Computed values

Y₂IrZnC (No. 123) / r²SCAN / modulus of rigidity: 60.5 GPa / modulus of elasticity: 155 GPa / transverse contraction ratio: 0.28 / D_calc: 7.77 g cm⁻³ / bulk modulus: 111 GPa / A_U: 1.9
ScMnRu2C (P4/mmm) / r²SCAN / modulus of rigidity: 105 GPa / modulus of elasticity: 270 GPa / transverse contraction ratio: 0.28 / D_calc: 7.92 g cm⁻³ / bulk modulus: 205 GPa / A_U: 0.68
BaAl₃Si (No. 107) / r²SCAN / modulus of rigidity: 39.2 GPa / modulus of elasticity: 96.2 GPa / transverse contraction ratio: 0.23 / D_calc: 3.64 g cm⁻³ / bulk modulus: 58.0 GPa / A_U: 0.86
BaZnMoF₇ (No. 14) / r2SCAN+U / modulus of rigidity: 24.0 GPa / modulus of elasticity: 63.3 GPa / transverse contraction ratio: 0.32 / D_calc: 5.16 g cm⁻³ / bulk modulus: 58.6 GPa / A_U: 0.55
Ca2Mg7 (R-3m) / r²SCAN / modulus of rigidity: 24.1 GPa / modulus of elasticity: 58.1 GPa / transverse contraction ratio: 0.20 / D_calc: 1.70 g cm⁻³ / bulk modulus: 32.7 GPa / A_U: 0.11
Hf3PdCu2Al3 (P-62m) / r²SCAN / modulus of rigidity: 81.3 GPa / modulus of elasticity: 206 GPa / transverse contraction ratio: 0.27 / D_calc: 9.52 g cm⁻³ / bulk modulus: 147 GPa / A_U: 0.36
Hf₄RuRh₃ (No. 139) / r²SCAN / modulus of rigidity: 51.1 GPa / modulus of elasticity: 141 GPa / transverse contraction ratio: 0.38 / D_calc: 13.6 g cm⁻³ / bulk modulus: 192 GPa / A_U: 0.29
5M martensite Ni₂MnGa / r²SCAN / modulus of rigidity: 72.0 GPa / modulus of elasticity: 189 GPa / transverse contraction ratio: 0.31 / D_calc: 8.40 g cm⁻³ / bulk modulus: 167 GPa / A_U: 1.7 [lab value: Ni2MnGa (Fm-3m): bulk modulus = 133 GPa; Ni2MnGa (cubic austenite, Fm-3m): density = 8.1 g/cm³ (single crystal, composition close to stoichiometric)]